monoclinic GeN4Si2 (P21/m), +2.4% uniaxial strain along [001], other dimensions held by GFN1-xTB (tight binding) => CBM effective mass 0.89 m_0
rhombohedral Al7Tl (R-3m) by r2SCAN => Fermi-level density of states 0.407 states/eV per atom
PbSe, sheet by rSCAN => CBM depth below vacuum 3.0 eV
rhombohedral LiAsO3 (lithium metaarsenate) (R-3c) by SevenNet-0 (machine-learned potential) => volume 12 Å^3/atom [experiment: LiAsO3 (R-3): volume = 9.48 Å³/atom (diffraction)]
3R-MoS2 (R3m), at 6 GPa by optB88-vdW => calculated VBM–CBM gap 0.6 eV
Tl2Se (thallium(I) selenide), freestanding sheet by HSE06@PBE => ionization energy 4.6 eV
tetragonal In (indium) (I4/mmm) by rSCAN => volume 26 Å^3/atom [experiment: volume = 26.02 Å³/atom (diffraction)]
L12 AuFe3 by LDA => density of states within about 0.2 eV of the Fermi energy 1.161 states/eV per atom, average Fermi velocity 3.054 10⁵ m/s, spin polarisation in the vicinity of the Fermi level -20.78 %, maximum site-projected spin moment 2.337 μ_B